formula  space group  system  theory  remark  result  measured
Cr5Rh  P4/mmm  -  DFT (r2SCAN)  doubtful  net spin moment 0.53 Bohr magnetons per atom  -
(10-10)-oriented AuAg₅ surface  P-62m  12.9 Å thick film  hybrid DFT (HSE06)  -  near-Fermi-level density of states (DOS, window half-width ≈ 0.2 eV) 0.224 states/eV per atom  -
Ba3Au2Zn2As4  P-3m1  neutral Ba vacancy (next to 6 As and 6 Au), 33-atom cell, from the pure elements  DFT (PBEsol)  doubtful  formation energy 3.87 eV  -
NaAsS₂  Cc  P-for-S substitution (4-fold site), substitution level 1/16  DFT (r2SCAN)  -  energy of substitution 1.75 eV  -
(010)-oriented RhSbO₄ surface  P2₁/c  4.6 Å thick film  DFT (r2SCAN)  -  VBM depth below vacuum 7.51 eV  -
Ti2Se3  P21/m  (010) surface, 5.3 Å film  GAM  -  calculated bandgap energy 0.00 eV  -
(110)-oriented IrNiCu₂ surface  P4mm  5.5 Å thick film  DFT (r2SCAN)  -  calculated bandgap energy 0.00 eV  -
Sr₂LaFeO₆  Fm-3m  -  MACE-MPA-0 (machine-learned potential)  not the ground state  atomic volume 14.5 Å3/atom  -
MnFeAl₄  P4/mmm  -  hybrid DFT (HSE06)  doubtful: the run may have ended in a false, metastable or unconverged electronic or spin state  net spin moment 0.17 Bohr magnetons per atom  -
wurtzite MgTe  P63mc  Hf substituting for Mg, 1 in 18  WC  -  net μ_spin per cell 1.973 Bohr magnetons; largest local magnetic moment (spin contribution) 1.431 Bohr magnetons  -
Cr₂CO  Cmcm  -  PBEsol+DMFT  -  long-time d-shell moment in the paramagnet (maximum over sites) 1.051 Bohr magnetons; largest instantaneous d-shell magnetic moment 2.165 Bohr magnetons; m*/m_band 2.272  -
Nb₃Te  Pm-3n  Mg-for-Nb substitution, substitution level 1/24  r2SCAN-L  doubtful: it includes the strain energy of another functional's geometry  energy of substitution 1.42 eV  -
Sc₇NiBr₁₂  R-3  neutral Sc vacancy (next to 6 Br), 40-atom cell, chemical potentials of the pure elements  hybrid DFT (HSE06)  doubtful: it includes the strain energy of another functional's geometry  formation energy 1.35 eV  -
PdPt2F9  P321  -  DFT (PBEsol)  -  near-Fermi-level density of states (DOS, window half-width ≈ 0.4 eV) 0.457 states/eV per atom  -
In₇AlP₈  Fmm2  neutral In vacancy (site 3 of 3), 32-atom cell, chemical potentials of the pure elements  DFT (PBEsol)  doubtful  formation energy 4.11 eV  -
CaPdCuZn  R3m  -  PET-OMat-S (machine-learned potential)  -  formation energy from the elements -0.41 eV/atom  -
ZrCd  P4/nmm  neutral Cd antisite on the Zr site, supercell of 36 atoms, under cadmium-rich conditions  DFT (r2SCAN)  -  formation energy 0.05 eV  -
(100)-oriented Cs₂SnBr₄I₂ surface  I4/mmm  4.0 Å thick film  HISS  -  VBM depth below vacuum 7.27 eV  -
(11-20)-oriented MgZnGa surface  P-6m2  13.0 Å thick film  PBEsol+D3(BJ)  doubtful: it includes the strain energy of another functional's geometry  surface energy 1.39 J m-2  -
NbRuNiAl  I-4m2  neutral Ru antisite on the Nb site, 32-atom cell, chemical potentials of the pure elements  hybrid DFT (HSE06)  doubtful: it includes the strain energy of another functional's geometry  formation energy 1.30 eV  -
WSSe  Pnnm  free-standing 2D crystal, 1L  r2SCAN+D3(BJ)  -  calculated Eg^dir 1.825 eV  WSSe (alloy, P63/mmc): optical gap = 1.77 eV (1 layer, micro-photoluminescence peak)
(110)-oriented BaSr₃Cu₂ surface  C2/m  4.2 Å thick film  hybrid DFT (HSE06)  -  near-Fermi-level density of states (DOS, window half-width ≈ 0.2 eV) 0.719 states/eV per atom  -
ZrTiTe₄  P2/m  Sc-for-Ti substitution, substitution level 1/4  r2SCAN+D3(BJ)  -  cell length a 6.612 Å; lattice parameter b 3.928 Å; lattice constant c 6.781 Å; average distance from the impurity site to the 6 nearest atoms 2.898 Å; relative variation of the volume per atom 1.681 %  -
(010)-oriented ScGaN₂ surface  C2/m  7.7 Å thick film  DFT (r2SCAN)  doubtful: the cell's symmetry or starting geometry may have kept it from a lower structure  CBM depth below vacuum 3.56 eV  -
monoclinic cesium tetraiodocadmate  P2₁/m  In-for-Cd substitution, substitution level 1/4  DFT (PBEsol)  -  net μ_spin per cell 1 Bohr magnetons; largest local magnetic moment (spin contribution) 0.267 Bohr magnetons  -
Na3CrO4  I-42m  (100) surface, 7.5 Å film  r2SCAN+rVV10  -  net spin moment 0.12 Bohr magnetons per atom  -
AgIF6  Fm-3m  Pt substituting for Ag, 1 in 4  hybrid DFT (HSE06)  -  calculated energy separation between the highest filled and lowest empty states 0.000 eV  -
(010)-oriented AgCuO₂ surface  P2₁/c  9.8 Å thick film  r2SCAN+D4+SOC  -  work function Φ 5.78 eV  -
(10-10)-oriented Sc₆Sn₂Si surface  P-62m  6.6 Å thick film  DFT (r2SCAN)  -  surface energy 1.38 J m-2  -
Ge3Si2  I-4m2  neutral Ge vacancy (site 3 of 4), 30-atom cell, Ge-rich  DFT (PBEsol)  -  formation energy 2.80 eV  -
PtSiS  -  thin (100)-oriented layer, ca. 9 Å thick, outermost sulfur exchanged for oxygen  N12-SX  -  CBM depth below vacuum 4.59 eV  -
(001)-oriented pyrite-type iron ditelluride surface  -  6.2 Å thick film  HISS  -  calculated Eg^dir 2.280 eV  -